Calculations on seligmannite CuPbAsS3 with DFT-HSE06 (remark: of the electrons alone, at long wavelengths) yield a RI of 2.70 and a birefringence Δn of 0.128.
With r2SCAN0, we obtain for FePS3 in C2/m, #12 a calculated bandgap of 3.37 eV.
Calculations on hexagonal GaPtMn in P63/mmc, #194 with r2SCAN+rVV10, corrected for spin-orbit coupling yield an E_form of -0.64 eV atom⁻¹.
With vdW-DF-cx, we obtain for CrLiGe2O6 pyroxene an E_form of -1.90 eV atom⁻¹.
Calculations on KZn4B3O9 in P2/c, #13 with RPBE yield an average volume per atom of 13.9 Å³/atom. When it is measured, the volume is 12.70 Å³/atom (diffraction).
Calculations on BaSO4 in Pnma with B3LYP yield a static dielectric constant ε0 of 14.6. Experimentally, BaSO4 (Pnma) has a static permittivity of 7.7 (barite, single crystal, principal axis 3).
Calculations on rock-salt VN in Fm-3m with r2SCANh yield an average volume per atom of 9.1 Å³/atom. In experiments on it, the volume is 8.79 Å³/atom (diffraction).
With revTPSS, we obtain for pyrophanite (TiMnO3) in R-3, #148 an a of 5.118 Å and a c of 14.189 Å. In experiments on it, a = 5.126 Å (ilmenite).
Calculations on hexagonal Na3Sb in P63/mmc, #194 with HSE06, corrected for spin-orbit coupling yield a calculated bandgap of 0.80 eV. In the lab, Na3Sb (P63/mmc) shows a band gap of 1.1 eV (α).
With PBE+D3, we obtain for KCl (potassium chloride) an E_form of -2.12 eV atom⁻¹. Measurements on it find a formation enthalpy of -436 kJ/mol (NaCl type).
Calculations on CrF3 (chromium fluoride) in R-3c, #167 with PBE+U yield a m_spin(Cr) of 2.41 Bohr magnetons. When CrF3 (R-3c) is measured, the ordered moment is 3 μB (rhombohedral VF3 type, for Cr, neutron diffraction).
Calculations on R-phase FeBiO3 with DFT-r2SCAN yield an a of 5.578 Å and a c of 13.867 Å. Experiment gives FeBiO3 (R3c) a = 5.579, c = 13.869 Å (rhombohedrally distorted perovskite, ceramic, 298 K).
Calculations on InAs (indium arsenide) with DFT-r2SCAN (remark: without LO-TO splitting) yield a highest Γ-point phonon frequency of 210 cm^-1. As measured, it has a highest zone-centre phonon of 217.3 cm⁻¹ (zinc blende, 300 K, Raman).
Calculations on Ni with HSEsol yield a magnetic moment per atom of 0.83 Bohr magnetons per atom. As measured, it has a saturation moment per atom of 0.606 μB (extrapolated to 0 K).
With HSE06+D3, we obtain for ICl in P21/c, #14 a calculated bandgap of 2.84 eV.
Calculations on SnHf2C MAX phase with HSEsol yield an average volume per atom of 16.9 Å³/atom.
With HSE06+D3, we obtain for NdB6 (neodymium boride) in Pm-3m, #221 a bulk elastic modulus of 191 GPa. When it is measured, the bulk modulus is 205 GPa (200 K, from elastic constants).
With revPBE, we obtain for B1 RbBr (remark: of the electrons alone, at long wavelengths) a RI of 1.52 and a birefringence Δn of 0.000. As measured, it has a refractive index of 1.553 (powder, at 589 nm, grain immersion in white light).
Calculations on K2Mo3O10 (potassium molybdenum oxide) in C2/c, #15 with revPBE+D3 yield an a of 14.216 Å, a b-axis length of 8.060 Å, a c of 8.879 Å and a crystallographic angle β of 99.32 °.
Calculations on gamma-CuBr (based on the r2SCAN crystal structure) with r2SCAN with independent particles and r2SCAN's gap, where absorption reaches 1 per μm yield a calculated optical (excitonic) gap of 0.96 eV. When it is measured, the band gap is 3.1 eV (zincblende, low-temperature data where available).
With r2SCAN-L, we obtain for spinel Ni3S4 an average volume per atom of 15.1 Å³/atom. Measurements on it find a volume of 16.05 Å³/atom (diffraction).
Calculations on Ba5Nb4O15 in P-3m1 with HSE06+D3 yield a calculated bandgap of 4.26 eV. As measured, it has a band gap of 3.78 eV (powder, diffuse reflectance).
Calculations on CsIO3 in R3m, #160 with PBE+D3 yield an E_form of -1.01 eV atom⁻¹. Experiment gives CsIO3 (phase not stated) a formation enthalpy of -526.3 kJ/mol (298 K).
With HSEsol, we obtain for MnGeAs2 in I-42d, #122 a calculated bandgap of 1.69 eV.